We ran r²SCAN+rVV10 on PaLaN2Se (P3m1) and found that its mean atomic volume is 19.4 A^3/atom. We ran DFT-r2SCAN on TiAlTlO4 (Imm2) and found that its mean atomic volume is 17.0 A^3/atom. When BaAu2S8O28 (C2) is calculated with r²SCAN+rVV10, the mean atomic volume is 14.9 A^3/atom. When GdF3 (Pmmn) is calculated with DFT-r2SCAN, the mean atomic volume is 12.0 A^3/atom. When CaCs2SiTe4 (I-42m) is calculated with r²SCAN+rVV10, the mean atomic volume is 39.3 A^3/atom. When Rb3VO8C (Cm) is calculated with DFT-r2SCAN, the mean atomic volume is 16.6 A^3/atom. We ran r²SCAN+rVV10 on Ga4Zn4Ca7 (Imm2) and found that its mean atomic volume is 24.6 A^3/atom. When N3O5F (P1) is calculated with r²SCAN+D4, the mean atomic volume is 13.4 A^3/atom. When L10 HgPd is calculated with r²SCAN+rVV10, the mean atomic volume is 17.2 A^3/atom. When HgPd (P4/mmm) is measured, the volume is 16.95 Å³/atom (diffraction). When YRbI3 (P6_3/m) is calculated with r²SCAN+rVV10, the mean atomic volume is 41.1 A^3/atom. We ran DFT-r2SCAN on HgCuBa2 (Fm-3m) and found that its mean atomic volume is 33.5 A^3/atom. We ran r²SCAN+rVV10 on Ti3O5 (C2/m) and found that its mean atomic volume is 10.6 A^3/atom. In experiments on Ti3O5 (Cmcm), the volume is 10.77 Å³/atom (diffraction). We ran DFT-r2SCAN on TiNiP (Pnma) and found that its mean atomic volume is 12.3 A^3/atom. When Hf2CoTe2 (P6_3/mmc) is calculated with r²SCAN+rVV10, the mean atomic volume is 24.3 A^3/atom. When Co4CsP3 (P4mm) is calculated with DFT-r2SCAN, the mean atomic volume is 16.4 A^3/atom. We ran r²SCAN+rVV10 on In2BaSb2 (P-6m2) and found that its mean atomic volume is 35.3 A^3/atom. When Sr2Sb (I4/mmm) is calculated with r²SCAN+rVV10, the mean atomic volume is 37.2 A^3/atom. Measurements on it find a volume of 36.29 Å³/atom (diffraction). When ZnBa2F6 (Fm-3m) is calculated with DFT-HSE06, the mean atomic volume is 15.3 A^3/atom. We ran DFT-HSE06 on KMgP (P4/nmm) and found that its mean atomic volume is 24.9 A^3/atom. When IrLaB (P2_13) is calculated with DFT-r2SCAN, the mean atomic volume is 18.0 A^3/atom. When NiCaPH (P4/nmm) is calculated with DFT-r2SCAN, the mean atomic volume is 14.2 A^3/atom. When In2LaI5 (Imm2) is calculated with r²SCAN+rVV10, the mean atomic volume is 39.5 A^3/atom. We ran DFT-r2SCAN on Hf2C (P-3m1) and found that its mean atomic volume is 16.5 A^3/atom. When EuNaCl4 (P-1) is calculated with r²SCAN+rVV10, the mean atomic volume is 25.1 A^3/atom. We ran r²SCAN+rVV10 on Ruddlesden-Popper ZrBa2O4 (I4/mmm) and found that its mean atomic volume is 16.8 A^3/atom. When it is measured, the volume is 17.16 Å³/atom (diffraction). When MoPrC2 (Pnma) is calculated with DFT-r2SCAN, the mean atomic volume is 14.6 A^3/atom. When RbNa2O2H (I4mm) is calculated with DFT-r2SCAN, the mean atomic volume is 14.1 A^3/atom. We ran r²SCAN+rVV10 on SnCu5Sb3 (Imm2) and found that its mean atomic volume is 18.0 A^3/atom. We ran DFT (LDA) on In2NbS2 (R3m) and found that its mean atomic volume is 20.8 A^3/atom. We ran r²SCAN+D4 on VNbHgO6 (C2/m) and found that its mean atomic volume is 13.6 A^3/atom. When MgK3F5 (P4/mmm) is calculated with DFT-r2SCAN, the mean atomic volume is 15.8 A^3/atom. We ran DFT-HSE06 on LiAlSi (F-43m) and found that its mean atomic volume is 17.2 A^3/atom. Experiment gives it a volume of 17.38 Å³/atom (diffraction).